First-principles data

BLYP gives CaTaNO2 (I4/mcm) an electron effective mass of 0.36 m0.
BEEF-vdW predicts that TiNiZnIn (F-43m) has a lowest zone-centre optic mode frequency (negative when imaginary) of 123.5 cm^-1.
HSE06 gives B7P2As3Sb2 (R3m) (+2.4% biaxial strain parallel to (11-20)) a theoretical bandgap energy of 0.77 eV.
HSE06 gives ordered ZnS0.25Se0.25Te0.5 (Cm) (+3% [010] uniaxial strain) a theoretical E_g^dir of 1.244 eV, an elastic strain energy of 4.852 meV per atom and a longitudinal stress in uniaxial tension (+) or compression (−) of 2.025 GPa.
r²SCAN predicts that MnRuP4 (P2/m) has a magnetization M of 0.32 μB/atom.
M11-L gives CaNiLiGa (R3m) (with the lattice vectors of SrNiLiGa) a density of states within about 0.2 eV of the Fermi energy of 0.710 states/eV per atom.
PET-OMAD-S (machine-learned potential) predicts that ordered AlP0.8Sb0.2 (I-4m2) (remark: without LO-TO splitting) has a maximum zone-center phonon frequency (no LO-TO splitting) of 444 cm^-1.
r²SCAN predicts that Cu2AgZn (Pm) has a longitudinal wave speed c_L in a polycrystal of 4.434 km/s, a transverse elastic wave velocity in the polycrystal of 2.050 km/s and a Debye temperature from elastic wave velocities of 288.8 K.
GLLB-SC gives ZnGaNO (Pmc2_1) (with the lattice vectors of ZnAlNO) a theoretical bandgap energy of 2.87 eV.
PET-OMat-S (machine-learned potential) gives HfO2 (C2/m) a lowest zone-centre optic mode frequency (negative when imaginary) of 121.7 cm^-1.
MACE-MPA-0 (machine-learned potential) gives Na3AgO2 (Ibam) an E_form of -1.13 eV atom⁻¹.
HSE06 gives Ta3Mo (P2/m) a density of states within about 0.2 eV of the Fermi energy of 0.864 states/eV per atom and an average Fermi velocity of 4.953 10⁵ m/s.
r²SCAN gives InGa2Al3N6 (P3m1) a lowest zone-centre optic mode frequency (negative when imaginary) of 68.54 cm^-1, a mean electronic dielectric constant ε_∞ of 5.066 and a directionally averaged long-wavelength refractive index of 2.251.
GFN1-xTB (tight binding) gives Ge3Si (P-4m2) (at 2 GPa) a V/N of 23.1 A^3/atom.
PBEsol predicts that rutile SnO2 (P42/mnm) (-3% biaxial strain in the (110) plane, other dimensions held) has a theoretical bandgap energy of 1.59 eV. Experimentally, unstrained SnO2 (tetragonal, P42/mnm) has a band gap of 3.6 eV.
r2SCAN+D3(BJ) predicts that ordered MoS0.5SeTe0.5 (Pm) has an E_form of -0.69 eV atom⁻¹.
MS0 predicts that ordered Hf0.5Ti0.5Se2 (P2_1) has a V/N of 22.2 A^3/atom.
HSE06 gives Ba3SrTa2O9 (P-3m1) a lattice parameter a of 5.943 Å, a c lattice constant of 7.625 Å, a crystallographic density D_x of 7.158 g/cm³, a mean nearest-neighbour distance of 2.172 Å, a shortest bond length from Sr to its first coordination sphere of 2.392 Å and a first-shell Sr bond distance (max.) of 2.392 Å. When Ba3SrTa2O9 (P-3m1) is measured, a = 5.95, c = 7.47 Å (powder).
HSE06 gives CsSnFBr2 (P2_1/m) (pressure: 1.5 GPa) a theoretical bandgap energy of 3.65 eV.
HSE06 gives SrClI (C2/m) a theoretical bandgap energy of 5.43 eV.
MACE-MPA-0 (machine-learned potential) predicts that BaSrBi2O2Se3 (Cm) has a V/N of 26.6 A^3/atom.
PBEsol predicts that Ba2WO5 (Pnma) (remark: without LO-TO splitting) has a maximum zone-center phonon frequency (no LO-TO splitting) of 829 cm^-1.
GFN1-xTB (tight binding) gives Al4P2AsSb (Pmm2) a lowest zone-centre optic mode frequency (negative when imaginary) of 37.92 cm^-1.
r2SCAN+D3(BJ) predicts that GaSnSe3 (P-31m) (-0.75% biaxial strain parallel to (0001)) has an elastic strain energy of 1.307 meV per atom and an average in-plane stress (tensile positive) of -1.108 GPa.